Computed values

HSE06@PBE gives MgGeO3 (C2/m) (+1.5% uniaxial strain along [100]) a calculated minimum direct band gap of 4.507 eV. Experiment gives unstrained MgGeO3 (Pbca) an optical gap of 5.68 eV (polycrystal, 295 K, diffuse reflectance).

PET-OMat-S (machine-learned potential) predicts that HfWO5 (Pmn21) has a mean atomic volume of 14.6 Å^3/atom.

DFT (PBEsol) predicts that barium lanthanum tantalum oxide (Ba2LaTaO6) (#148) (under biaxial strain of +2% in the (0001) plane) has a cell length a of 6.260 Å, a unit-cell edge length c of 14.44 Å, a crystal density of 7.022 g/cm^3, a mean nearest-neighbour distance of 2.200 Å, a minimum first-shell distance around Ba of 2.752 Å and a maximum distance from Ba to its first-shell neighbors of 3.178 Å.

DFT (PBE) predicts that Ge1 Hf3 O8 (#25) (at the lattice parameters of Hf3SnO8) has a mean nearest-neighbour distance of 1.975 Å and a ⟨d⟩ from the Ge site to its 4 NNs of 1.923 Å.